Simulation summary

crystal & space group & system & expt. & functional & volume [Å³ per atom] \\
\hline
CdSr$_3$F$_8$ & C2/m & - & - & PET-MAD-S 1.6 (machine-learned potential) & 15.3 \\
Ga$_2$Al$_2$AsP$_3$ & Fmm2 & - & - & PBE & 21.5 \\
PbZrO$_3$ & Amm2 & - & volume = 14.36 Å³/atom (diffraction) & SevenNet-0 (machine-learned potential) & 15.2 \\
Ta2NbC3 & Immm & - & - & r2SCAN & 11.2 \\
GeSSe & P6$_3$mc & - & - & PET-OMat-S+D3(BJ) (machine-learned potential) & 21.2 \\
ferroelectric LiNbO$_3$ & - & - & volume = 10.62 Å³/atom (293 K, diffraction) & PET-OMat-S (machine-learned potential) & 11.1 \\
Cu3SbSe4 & I-42m & +3% biaxial strain in the (001) plane & unstrained Cu3SbSe4 (I-42m): volume = 22.59 Å³/atom (diffraction) & PBEsol & 22.6 \\
alpha-Ti & P6$_3$/mmc & - & volume = 17.64 Å³/atom (diffraction) & spline MEAM (force field) & 17.4 \\